Calculated properties

compound & space group & method & formation energy [eV per atom] & experiment \\
\hline
tetragonal BiOTeSe2 & P4/nmm, tetragonal & r2SCAN meta-GGA & -0.5 & - \\
tetragonal LiHgVO4 & P-421m, tetragonal & r2SCAN+rVV10 & -2.0 & - \\
orthorhombic Fr3MnO4 & Imm2, orthorhombic & r2SCAN+U+rVV10 & -1.7 & - \\
tetragonal Mg3Si2 & P43212, tetragonal & r2SCAN meta-GGA & 0.0 & - \\
Sc2V4Si5 & Ibam & r2SCAN meta-GGA & -0.7 & - \\
hexagonal graphite (carbon) & - & r2SCAN+rVV10 & 0.0 & C (diamond, Fd-3m): formation enthalpy 1.9 kJ/mol (from graphite) \\
rhombohedral RbBiCo2Cl8 & R-3, rhombohedral & r2SCAN+U+rVV10 & -1.3 & - \\
TiAu3 & Pmmn & r2SCAN meta-GGA & -0.4 & - \\
rhombohedral Pd12Au6Sn & R-3, rhombohedral & r2SCAN meta-GGA & -0.2 & - \\
tetragonal Ca7Co4Sn13 & P4/m, tetragonal & r2SCAN meta-GGA & -0.4 & - \\
tetragonal YZrBi & P4/nmm, tetragonal & r2SCAN+rVV10 & -0.7 & - \\
monoclinic K2Pu2SnS6 & C2/m, monoclinic & r2SCAN+rVV10 & -1.5 & - \\
K3ICl2 & P-3m1 & r2SCAN+rVV10 & -2.1 & - \\
trigonal CsMo3O8 & P-3m1, trigonal & r2SCAN+U & -2.1 & - \\
rhombohedral lithium niobate (LiNbO3) & R3m, rhombohedral & r2SCAN meta-GGA & -2.7 & LiNbO3 (rhombohedral, R3c): formation enthalpy -1342 kJ/mol (powder, 298 K, oxide melt solution calorimetry with thermochemical cycle) \\
tetragonal La5Rh2Ga & I4/mcm, tetragonal & r2SCAN meta-GGA & -0.6 & - \\
orthorhombic Ba2PmInS5 & Cmc21, orthorhombic & r2SCAN+rVV10 & -2.0 & - \\
orthorhombic PbLuCuSe2S & Cmcm, orthorhombic & r2SCAN meta-GGA & -1.2 & - \\
monoclinic Er7Au2Te2 & C2/m, monoclinic & r2SCAN meta-GGA & -1.0 & - \\
orthorhombic AgPuTiS4 & Imma, orthorhombic & r2SCAN meta-GGA & -1.4 & - \\
monoclinic PaVCl6 & C2/m, monoclinic & r2SCAN+U+rVV10 & -1.9 & - \\
tetragonal ZrCu2Al2 & P4/nmm, tetragonal & r2SCAN meta-GGA & -0.4 & - \\
tetragonal Sr2CaZn4Ga3 & P-4m2, tetragonal & r2SCAN meta-GGA & -0.3 & - \\
tetragonal Sr2Zn3In4Al & P-4m2, tetragonal & r2SCAN meta-GGA & -0.4 & - \\